Calculated properties

According to the RPA on formation and cohesion (on r2SCAN's orbitals), orthorhombic La3Ni4Ge4 (Immm) has a formation energy by the RPA of -0.70 eV per atom.

At the the RPA on formation and cohesion (on r2SCAN's orbitals) level, orthorhombic HfTiNi2H6 (Amm2) (remark: from hcp Ti) shows a formation energy by the RPA of -0.28 eV per atom.

At the the RPA on formation and cohesion (on r2SCAN's orbitals) level, rock-salt zirconium(III) nitride (Fm-3m) (remark: from hcp Zr) shows a formation energy by the RPA of -1.846 eV per atom. Measurements on it find a formation enthalpy of -87 kcal/mol (298 K).

According to the RPA on formation and cohesion (on r2SCAN's orbitals), cubic CeMnNi4 (F-43m) (remark: from α-Mn) has a formation energy by the RPA of -0.332 eV per atom.

At the the RPA on formation and cohesion (on r2SCAN's orbitals) level, orthorhombic Li2CaI4 (Cmmm) shows a formation energy by the RPA of -1.60 eV per atom and a cohesive energy by the RPA of 2.90 eV per atom.

At the the RPA on formation and cohesion (on r2SCAN's orbitals) level, orthorhombic Ti3IrO (Cmcm) (remark: from hcp Ti) shows a formation energy by the RPA of -1.51 eV per atom.

At the the RPA on formation and cohesion (on r2SCAN's orbitals) level, full-Heusler Co2MnSi (remark: from ferromagnetic hcp Co and α-Mn) shows a formation energy by the RPA of -0.356 eV per atom. Measurements on Co2MnSi (Fm-3m) find a formation enthalpy of -169.6 kJ/mol (powder, 298 K, high-temperature direct synthesis calorimetry).

According to the RPA on formation and cohesion (on r2SCAN's orbitals), hexagonal SrHg5 (P6/mmm) has a formation energy by the RPA of -0.247 eV per atom and a cohesive energy by the RPA of 0.83 eV per atom.

At the the RPA on formation and cohesion (on r2SCAN's orbitals) level, tetragonal LiMgSbO4 (P4_122) shows a formation energy by the RPA of -2.23 eV per atom and a cohesive energy by the RPA of 4.42 eV per atom.

According to the RPA on formation and cohesion (on r2SCAN's orbitals), tetragonal Th3AlC3 (P4/mmm) has a formation energy by the RPA of -0.43 eV per atom.

At the the RPA on formation and cohesion (on r2SCAN's orbitals) level, chalcopyrite BeSiAs2 (I-42d) (remark: from grey As) shows a formation energy by the RPA of -0.32 eV per atom.

At the the RPA on formation and cohesion (on r2SCAN's orbitals) level, PbSnO4 (Cmmm) (remark: from white Sn) shows a formation energy by the RPA of -1.43 eV per atom.

At the the RPA on formation and cohesion (on r2SCAN's orbitals) level, orthorhombic Ti3SiN (Cmcm) (remark: from hcp Ti) shows a formation energy by the RPA of -1.171 eV per atom.

At the the RPA on formation and cohesion (on r2SCAN's orbitals) level, double perovskite La2MgGeO6 shows a formation energy by the RPA of -3.13 eV per atom.

According to the RPA on formation and cohesion (on r2SCAN's orbitals), tetragonal Zr3Si2 (P4/mbm) (remark: from hcp Zr) has a formation energy by the RPA of -0.886 eV per atom. When it is measured, the formation enthalpy is -385 kJ/mol, or -0.798 eV/atom (298 K).

According to the RPA on formation and cohesion (on r2SCAN's orbitals), tetragonal Nb2RuB2 (P4/mnc) has a formation energy by the RPA of -0.68 eV per atom and a cohesive energy by the RPA of 7.02 eV per atom.